DFT results

| Formula | Space group | Case | lab value | Functional | Remark | Theoretical electronic band gap [eV] |
|---|---|---|---|---|---|---|
| AuIn2 | Fm-3m | +2% biaxial strain in the (111) plane | unstrained AuIn2 (Fm-3m): band gap 0 eV (a metal, no gap) | r²SCAN | - | 0.00 |
| trigonal Al1 Ga2 P2 Sb1 | P3m1 | - | - | r²SCAN | doubtful: the gap is so narrow that the bands may be crossed or inverted | 0.11 |
| trigonal Al1 B1 P1 Sb1 | P3m1 | using the GaBPSb cell parameters | - | LDA | - | 0.73 |
| indium mononitride | - | - | band gap 0.7 eV (300 K, direct) | HSEsol | - | 0.68 |
| WC-type zirconium monotelluride | - | +2.4% axial strain along [0001] at fixed cross-section | - | r2SCAN+SOC | - | 0.00 |
| argutite (germanium(IV) oxide) | - | under biaxial strain of +3% in the (100) plane | unstrained GeO2 (rutile, P42/mnm): band gap 4.68 eV (10 K, optical absorption) | LDA | - | 1.06 |
| w-BN | P63mc | at 3 GPa | BN (hexagonal, P63/mmc) at ambient pressure: band gap 6.4 eV (approximate) | PBE0 | - | 7.32 |
| rhombohedral magnesium metagermanate | R-3c | - | MgGeO3 (Pbca): optical gap 5.68 eV (polycrystal, 295 K, diffuse reflectance) | HSE06@PBE | - | 4.35 |